DFT results

C4Cl3CoO4Ge (R3) (at 1.5 GPa) was studied in DD-RSH-CAM, where its calculated smallest direct gap equals 7.077 eV.
Bi2O3 (P-421c) (+1% uniaxial strain along [110]) was studied in PBEsol, where its volume equals 16.9 Å³/atom. In experiments on unstrained Bi2O3 (P-421c), the volume is 16.91 Å³/atom (diffraction).
Within r2SCAN, Zr2Nb3Cr intermetallic (R-3m, no. 166) is found to have a density of 7.529 g/cm³, a mean distance to the nearest neighbour of 2.765 Å, a lattice constant a of 5.626 Å, a lattice constant c of 12.39 Å and a mean distance from the Nb site to its 12 nearest neighbours of 2.954 Å.
Within HSE06, Zr4C2NO (P-1, no. 2) (remark: doubtful: it includes the strain energy of another functional's geometry) is found to have an energy relative to the Cmmm order of -11.11 meV/atom.
UPt2In intermetallic (I4/mmm, no. 139) (ε_biax = +3% in the (001) plane) was studied in r2SCAN, where its net magnetic moment equals 0.00 μB/atom.
WRu4NiAl2 intermetallic (R-3m, no. 166) was studied in SevenNet-l3i5 (machine-learned potential) (remark: without LO-TO splitting), where its highest zone-center phonon frequency equals 292 cm-1.
β-cristobalite SiO2 (I-42d) (+1.2% biaxial strain in the (100) plane) was studied in LDA, where its calculated smallest direct gap equals 6.177 eV. When unstrained SiO2 (P42/mnm) is measured, the optical gap is 8.75 eV (single crystal, 290 K, optical absorption threshold).
W4S3Se5 (Pm, no. 6) ((001) biaxial strain, ε_∥ = +1.6%, ε_⊥ = 0) was studied in r2SCAN+D3(BJ), where its hole mass (harmonic mean over directions) equals 0.701 m_e, its energy relative to the unstrained cell equals 7.952 meV/atom and its mean in-plane stress, positive in tension equals 4.055 GPa.
Within r2SCAN, Ni2AuAgSn4 intermetallic (P2/m, no. 10) is found to have a calculated band gap of 0.00 eV.
Pb2AlTaO6 (lead aluminum tantalum oxide) (P4/mmm, no. 123) was studied in MS2, where its hole mass (harmonic mean over directions) equals 0.453 m_e and its median energy of the optical transitions equals 6.053 eV.
Within r2SCAN, MgCd3SeTe3 (Cm) is found to have a hole mass (harmonic mean over directions) of 0.440 m_e.
Within evGW0@r2SCAN, chalcopyrite AgGaS2 (I-42d) (+0.8% biaxial strain in the (100) plane) is found to have a calculated band gap of 2.39 eV. Measurements on unstrained AgGaS2 (I-42d) find a band gap of 2.73 eV.